DFT results

| Crystal | Symmetry | System | experiment | Method | Remark | Result |
|---|---|---|---|---|---|---|
| La4S2TeSeH4 | C2/m | +1.6% (001) biaxial strain | - | r2SCAN | - | frequency of the lowest Γ-point optical mode (negative values denote imaginary frequencies) 79.69 cm^-1; orientationally averaged electronic relative permittivity εr,∞ 7.241; directionally averaged long-wavelength refractive index 2.691 |
| InBN2 | P-4m2 | at 3 gigapascals | - | r2SCAN | - | change in cell volume -1.315 % |
| AlPO4 | Cmmm | on the lattice of AlAsO4 | - | PBEsol | - | calculated direct band gap 1.637 eV |
| cinnabar-type CdTe | P3121 | - | CdTe (F-43m): highest zone-centre phonon 141 cm⁻¹ (Raman scattering) | BLYP | without LO-TO splitting | top zone-centre optical mode 155 cm^-1 |
| ZrMo2CN2 | I4mm | in the ZrNb2CN2 lattice | - | r2SCAN | - | mean distance to the closest neighbouring atom 2.151 Å; average distance from the Mo site to its 6 nearest neighbors 2.266 Å |
| Ca2Bi2O7 | P-1 | - | - | PET-OMat-S (machine-learned potential) | without LO-TO splitting | top zone-centre optical mode 631 cm^-1 |
| alpha-SnS | - | - | smallest direct gap 1.3 eV (alpha-SnS, orthorhombic Pnma, single crystal, 300 K, spectroscopic ellipsometry) | HSE06 | - | calculated direct band gap 1.737 eV |
| antiperovskite Sr3SnO | Pm-3m | +1.2% (001) biaxial strain | - | N12 | - | E_strain 2.024 meV/atom; mean in-plane stress σ∥ (positive = tensile) 1.154 GPa |
| BC8 Si | - | +0.5% (111) biaxial strain | unstrained Si (Ia-3): volume 18.26 Å³/atom (diffraction) | HSEsol | - | atomic volume 18.0 Å³ per atom |
| AgRb2GaF6 | P-3m1 | - | - | r2SCAN+SOC | - | average electron effective mass 0.63 m_e |
| Nb3SeS5 | R3 | - | - | rev-vdW-DF2 | doubtful: it includes the strain energy of another functional's geometry | formation enthalpy -1.09 eV/atom |
| TaGe2 | Fddd | - | - | HSEsol | without LO-TO splitting | top zone-centre optical mode 288 cm^-1 |
| ZnSc2Zr | P4/mmm | - | - | PET-MAD-S 1.6 (machine-learned potential) | without LO-TO splitting | top zone-centre optical mode 193 cm^-1 |
| Sc2S | P4/nmm | +1.5% (100) biaxial strain, out-of-plane dimension fixed | - | r2SCAN | - | calculated Eg 0.00 eV |
| Be2ZnHgS4 | P-42m | +1% (001) biaxial strain, out-of-plane dimension fixed | - | PBEsol | without LO-TO splitting | top zone-centre optical mode 526 cm^-1 |
| MgInAlO4 | Imma | - | - | MACE-MPA-0 (machine-learned potential) | - | atomic volume 11.5 Å³ per atom |